First-principles data

* MgPbO2 in P4mm: rev-vdW-DF2 E_form -1.85 eV/atom
* ordered Hf0.25Ti0.75O2 in P2/m, no. 10, (001)-plane biaxial strain: -1%: DFT-PBEsol (remark: doubtful) effective mass of electrons 0.84 mₑ
* BaCuH3 in Pm-3m, no. 221: DFT-PBE (remark: doubtful) DOS within ~0.2 eV of E_F 0.068 states/eV per atom
* Al2GaYN4 in P3m1, no. 156: DFT-PBE volume 12.7 A^3/atom
* Zr10SiAsSb6 in P-31m, +2% uniaxial strain along [0001]: SevenNet-0 (machine-learned potential) volume 21.6 A^3/atom
* FeGaO3 in Pm-3m, no. 221: DFT-PBEsol DOS within ~0.2 eV of E_F 0.362 states/eV per atom, spin polarisation in the vicinity of the Fermi level -21.16 %, maximum atom-resolved spin moment 2.162 μB [expt.: FeGaO3 (Pna21): ordered moment = 4.5 μB (for Fe, Fe2 site)]
* WMoS2Se2 in P-6m2, +2% uniaxial strain along [1-100]: r²SCAN+rVV10 energy difference ΔE with respect to the unstrained lattice 4.800 meV/atom, longitudinal stress in uniaxial tension (+) or compression (−) 3.909 GPa
* Ni4GeSi3 in R3: DFT-PBE (remark: without LO-TO splitting) highest Γ-point phonon frequency 353 cm^-1
* tungsten disulphide, two-dimensional crystal: PBE+D3(BJ) calculated bandgap 1.92 eV
* Hg5S2Se2Te in Imm2, no. 44: Stillinger-Weber (force field) volume 27.8 A^3/atom
* BeGeCTe in I212121, no. 24, -2.4% [100] uniaxial strain: SCAN DOS within ~0.2 eV of E_F 0.107 states/eV per atom
* hexagonal La2O3 in P-3m1, +2% biaxial strain in the (0001) plane: hybrid DFT (HSE06) calculated bandgap 5.05 eV [expt.: unstrained La2O3 (P-3m1): band gap = 6.0 eV (approximate)]
* spinel Cr2ZnSe4: DFT (LDA) net magnetic moment μ 0.86 μ_B/atom [expt.: saturation moment per atom = 0.8571 μB (spinel, 2 K, magnetisation)]
* CuSn5O6 in Pm, no. 6: r²SCAN+D3(BJ) E_form -1.26 eV/atom
* ScCsOS in Pmm2, no. 25: PW91 (remark: doubtful) orientationally averaged effective hole mass (harmonic average) 0.835 mₑ
* NbOSe in Cmmm, no. 65: SevenNet-0 (machine-learned potential) volume 16.9 A^3/atom
* ordered Cd0.8Zn0.2Se in I-4m2, no. 119: DFT (r2SCAN) orientationally averaged effective hole mass (harmonic average) 0.242 mₑ
* Ni2Pt2SiGe3 in Pm, no. 6: DFT-PBEsol volume 14.4 A^3/atom
* Cd2FeNi3O8 in R-3m: PBE+U maximum atom-resolved spin moment 4.180 μB
* LuGa2AlO6 in Cm, +3% biaxial strain in the (001) plane: PBE+D3(BJ) volume 12.2 A^3/atom
* manganous pyrophosphate in P21/c, no. 14: PBE0 (remark: not the ground state) maximum atom-resolved spin moment 4.596 μB
* CdMg3O4 in Cm: PBE0@PBE calculated bandgap 3.95 eV
* GaInSb2N4 in P3m1, no. 156: PET-OMAD-S (machine-learned potential) lowest ω_opt(Γ) (< 0 if imaginary) 25.47 cm^-1
* ScAl2N3 in P3m1, no. 156, +1.5% [1-100] uniaxial strain: DFT-PBEsol lowest ω_opt(Γ) (< 0 if imaginary) 81.66 cm^-1, average high-frequency dielectric constant 5.541, static refractive index n(0) averaged over directions 2.354
* Co7Cu in P4/mmm, no. 123, (001)-plane biaxial strain: -1%: MEAM (force field) volume 11.1 A^3/atom
* germanium monoselenide, two-dimensional crystal, biaxially strained in plane by -1.5%: DFT-PBE electron affinity (EA) 3.68 eV
* HgSiSb2 in R3m: DFT-PBE DOS within ~0.2 eV of E_F 0.348 states/eV per atom
* ZnSnSeTe in R3m, no. 160: rev-vdW-DF2 volume 27.7 A^3/atom
* tantalum arsenide in I41md, no. 109, (001)-plane biaxial strain: +1.6%: rev-vdW-DF2 lowest ω_opt(Γ) (< 0 if imaginary) 117.3 cm^-1
* NiPtCo2 in C2/m, no. 12, under biaxial strain of +3.6% in the (001) plane, other dimensions fixed: DFT-PBE DOS within ~0.2 eV of E_F 1.161 states/eV per atom, mean Fermi velocity ⟨v_F⟩ 2.906 10⁵ m/s, spin polarisation in the vicinity of the Fermi level -68.94 %, maximum atom-resolved spin moment 1.890 μB
* RuCo2O4 in Imma, no. 74: HSE03 maximum atom-resolved spin moment 2.467 μB
* NbBiSr2O6 in Pmm2, no. 25: TPSS calculated bandgap 1.38 eV